According to vdW-DF, a (10-10) slab of rhombohedral Ta6Nb (R-3, #148) (10.6 Å film) has a calculated Eg of 0.00 eV.
At the r2SCAN level, a (001) slab of orthorhombic Sc6Ru5Sn (Immm, #71) (13.5 Å film) shows a calculated Eg of 0.00 eV.
According to mBJ, monoclinic barium aluminate (P2_1/m, #11) has a calculated Eg of 5.50 eV. When BaAl2O4 (P63) is measured, the band gap is 5.8 eV (approximate).
At the PBEsol level, a (100) thin film of ZrAu2Al2 (about 8 Å thick) shows a calculated Eg of 0.00 eV.
According to SCAN, tetragonal Hf2Ge (I4/mcm, #140) has a calculated Eg of 0.00 eV. As measured, it has a band gap of 0 eV (metallic, no gap).
According to r2SCAN, a (11-20) slab of hexagonal Zr4AlC2Sb (P-6m2, #187) (8.3 Å film) has a calculated Eg of 0.00 eV.
At the SCAN level, Al5PSb2As2 (Cm) shows a calculated Eg of 1.07 eV.
According to optPBE-vdW, 3R-NbS2 (R3m) has a calculated Eg of 0.00 eV. When NbS2 (2H, P63/mmc) is measured, the band gap is 0 eV (a metal, no gap).
At the PBEsol level, monoclinic InGaPSb (Cm, #8) shows a calculated Eg of 0.00 eV.
At the vdW-DF3-opt2 level, a (010) thin film of cadmium germanium nitride (about 14 Å thick (on the ordered crystal's own axes)) shows a calculated Eg of 0.95 eV.
At the HSE06 level, monoclinic Hg3Zn3S4Te2 (Cm, #8) shows a calculated Eg of 0.94 eV.
At the HSE06 level, a (11-20) slab of trigonal cobalt aluminide (P3m1, #156) (4.0 Å film) shows a calculated Eg of 0.00 eV. In the lab, bulk CoAl (Pm-3m) shows a band gap of 0 eV (metallic, no gap).
At the TM level, a (001) slab of monoclinic VNiGe (P2_1/m, #11) (13.4 Å film) shows a calculated Eg of 0.00 eV.
According to HSE06, Mg5Rh4Pt (P4/mmm) has a calculated Eg of 0.00 eV.
According to PBEsol, a (11-20) film of Rb2K2BeAs2 (about 8 Å thick (on the ordered crystal's own axes), with Zn for the outermost Be) has a calculated Eg of 0.28 eV.
According to rev-vdW-DF2, the (10-10) surface of In2Au2Sn (P-3m1) (11.9 Å film) has a calculated Eg of 0.00 eV.